1. AsSe2 (C2/m): r²SCAN+D3(BJ) computed smallest direct gap 1.208 eV
2. orthorhombic SeO₂ (Pmc2₁): rVV10 computed smallest direct gap 3.513 eV
3. tetragonal Ba₃In₂O₆ (I4/mmm), biaxial ε∥ = -1%, (110) plane: M08-SO computed smallest direct gap 5.051 eV
4. α-quartz SiO₂ (P3₂21): SCAN+rVV10 computed smallest direct gap 6.827 eV [measured: SiO2 (P42/mnm): optical gap = 8.75 eV (single crystal, 290 K, optical absorption threshold)]
5. rhombohedral ScZn₂SbO₆ (R3), +1.2% [0001] uniaxial strain: hybrid DFT (HSE06) computed smallest direct gap 4.481 eV
6. monoclinic WF₃ (C2/m), biaxial ε∥ = +1.6%, (001) plane: rVV10 computed smallest direct gap 0.545 eV
7. orthorhombic PF₃ (Ama2): HSE06+D3 computed smallest direct gap 7.517 eV
8. Pb2GaNbO6 (P4/mmm): PBE0 computed smallest direct gap 2.878 eV